DFT results

compound; space group; theory; remark; result; experimental value
matlockite-type BaClF; P4/nmm; HSE06; -; computed least direct gap 6.83 eV; -
SrPdF4; I4/mcm; HSE06; -; "computed least direct gap 3.66 eV; density 4.88 g/cm³; energy above competing phases -18 meV/atom"; density 5 g/cm³ (KBrF4 type, X-ray)
Bi3 In1 O7; C2221; HSE06; -; computed least direct gap 0.50 eV; -
Sr2SiTe2S2; P21/m; HSE06; -; computed least direct gap 2.13 eV; -
N11 Nd3 Si6; P4bm; HSE06; 4f levels left out; "computed least direct gap 4.15 eV; computed band gap with spin-orbit coupling 4.14 eV"; -
Ca1 Cu2 S2 Se2 Si1; C2; HSE06; -; "computed least direct gap 2.92 eV; computed band gap with spin-orbit coupling 2.72 eV"; -
ordered Mg0.5Zn0.5O; R-3m; HSE06; -; "computed least direct gap 4.83 eV; density 5.31 g/cm³; energy above competing phases 64 meV/atom"; Mg0.5Zn0.5O (alloy, P63mc): band gap 4.5 eV (film)
Se1 Te2; P63mc; HSE06; -; "computed least direct gap 0.70 eV; computed band gap with spin-orbit coupling 0.13 eV"; -